At the r2SCAN level, Ag$_5$Zn$_2$Sn (space group I4/mmm) shows an atomic volume of 17.4 Å³/atom.
At the r2SCAN level, SrPdSn$_3$ (space group I4mm) shows an atomic volume of 26.3 Å³/atom. As measured, it has a volume of 25.77 Å³/atom (diffraction).
According to r2SCAN, PuHfH4 (space group P4/mmm) has an atomic volume of 10.3 Å³/atom.
According to r2SCAN, KNa11 (space group P6/mmm) has an atomic volume of 40.6 Å³/atom.